Computed values

## orthorhombic Al₂PoTe₂ (space group Imm2, no. 44)
optB88-vdW results
average electron effective mass: 0.12 m0

## rhombohedral GaInTeS (space group R3m, no. 160), Cm ordering, 100% unlike pairs
DFT (LDA) results
average electron effective mass: 0.15 m0

## GeBrF3 (space group Cmc21), at 3 GPa
TASK results
average electron effective mass: 0.77 m0

## wurtzite InP (space group P63mc), +2.25% shear strain between [0001] and [1-100]
OFR2 results
average electron effective mass: 0.07 m0
lab value: InP (P63mc): electron mass 0.078 m_e (nanostructure, along c, magneto-photoluminescence up to 29 T)

## monoclinic Cd₂Cu₂Ba₂S₅ (space group C2/m, no. 12)
r2SCAN+D3(BJ)-ATM results
average electron effective mass: 0.28 m0

## orthorhombic Pd₂LiCs₃H₄ (space group Amm2, no. 38)
vdW-DF3-opt1 results
average electron effective mass: 0.36 m0

## BaRhO6Cl (space group P312)
DFT (r2SCAN) results
remark: doubtful: two programs disagree under PBEsol
average electron effective mass: 1.78 m0

## triclinic C₁₆H₁₂N₈Se₂ (space group P1̄, no. 2)
DFT (LDA) results
remark: doubtful
average electron effective mass: 5.60 m0

## hexagonal AgSr₂LiP₂ (space group P6̄m2, no. 187)
DFT (r2SCAN) results
average electron effective mass: 0.42 m0

## tetragonal CdBa₂N₂ (space group I4/mmm, no. 139), under uniaxial strain of +1% in the [110] direction
DFT-PBEsol results
remark: doubtful: the gap is so narrow that the bands may be inverted
average electron effective mass: 0.80 m0

## monoclinic Cd₄Pb₂Se₃Te₃ (space group Cm, no. 8), at a pressure of 1.5 GPa
hybrid DFT (HSE06) results
average electron effective mass: 0.39 m0

## rhombohedral AuBa₂O₂Br (space group R3̄m, no. 166)
DFT (LDA) results
average electron effective mass: 0.65 m0

## tetragonal TiZr₃O₈ (space group I4̄2m, no. 121)
mBJ results
remark: doubtful
average electron effective mass: 3.14 m0

## tetragonal lead(II) oxide (PbO) (space group P4/nmm, no. 129)
rev-vdW-DF2 results
average electron effective mass: 0.27 m0

## monoclinic GeClBr (space group C2/m, no. 12), at a pressure of 4 GPa
rev-vdW-DF2 results
average electron effective mass: 0.39 m0

## GaAl4N2As3 (space group I-4m2)
DFT (r2SCAN) results
average electron effective mass: 0.21 m0